Simulation summary

Sr2Bi2Se5 [P-3m1] / HSE06 / computed smallest valence-to-conduction band separation at the same k-point: 1.41 eV
LiAs [P21/c] / r²SCAN / E_form: -0.57 eV atom⁻¹
DyFeAl4 [Pmma] / r²SCAN / bulk modulus B: 94 GPa
GeI3 [R-3], (11-26) surface / r2SCAN+rVV10 / surface energy σ: 0.13 J/m²
Ca2V3O8 [C2/m], transition: Curie / HSE06 fit to orders, Monte Carlo / HSE06 Curie temperature by total-energy mapping: 14 K
AgZn2GaS4 [Pmn21] / TASK / computed TASK lowest direct band gap minus fundamental band gap: 0.00 eV
Na4CuO3 [Cc] / r2SCAN+U+rVV10 (remark: the magnetic order is undecided) / magnetization M: 0.12 μ_B/atom
Ge3Te4 [R-3m] / r2SCAN+D4 / magnetization M: 0.00 μ_B/atom
V4SiTe4Se4 [F-43m] / r²SCAN / average volume per atom: 24.8 Å3/atom
PtSi3P2 [P1] / HSE06 / computed smallest valence-to-conduction band separation at the same k-point: 1.70 eV / computed band gap in the presence of spin-orbit coupling: 1.00 eV
cubic perovskite SrNbO3 [Pm-3m] / r²SCAN / density: 5.76 g/cc / energy relative to competing phases: 4 meV/atom / cohesive energy: 6.44 eV atom⁻¹ / DOS(EF): 0.24 per eV per atom
beta-TeI [C2/m] / HSE06 / computed smallest valence-to-conduction band separation at the same k-point: 1.62 eV; vs lab value: TeI (α, P-1): optical gap = 1.32 eV (single crystal, 300 K, allowed transition, optical absorption)
potassium ozonide (KO3) [I4/mcm] / r²SCAN / bulk modulus B: 22 GPa
TlSe-type thallium indium ditelluride / r2SCAN+rVV10 / average volume per atom: 32.8 Å3/atom; vs lab value: volume = 32.28 Å³/atom (diffraction)
Y2MnFeO6 [P21/c] / r²SCAN / rigidity modulus: 78 GPa / Young's modulus E: 204 GPa
CaCoN [P42/mmc] / r²SCAN / computed E_gap: 0.20 eV
ZnRhF6 [R-3] / HSE06 / computed E_gap: 2.19 eV
monoclinic gallium(III) sulfide / HSE06 / computed smallest valence-to-conduction band separation at the same k-point: 2.95 eV / computed band gap in the presence of spin-orbit coupling: 2.94 eV; vs lab value: band gap = 3.2 eV, optical gap = 3.44 eV (α, monoclinic)
Ag4HgGe2S7 [Cc], (11-1) slab / r²SCAN (remark: may be polar) / surface energy σ: 0.32 J/m²
Ga4V2O9 [P-3c1] / r2SCAN+U / density: 5.89 g/cc / energy relative to competing phases: 41 meV/atom
Mg4VO5 [I4/m] / HSE06 / computed E_gap: 3.25 eV
La4CoO8 [Cmmm] / spin-polarised G0W0 from HSE06 / E(lowest unoccupied d) − E_CBM (G₀W₀/HSE06): 0.00 eV
V2WO6 [P42/mnm] / HSE06 / K_HSE06: 231 GPa / elastic shear modulus μ at the HSE06 level: 109 GPa / E (HSE06): 282 GPa
CuMn2(PO4)3 [P-1], element: Mn / PBEsol+U+V (U and V by linear response) / largest magnetic moment on any atom calculated with PBEsol+U+V: 3.34 Bohr magnetons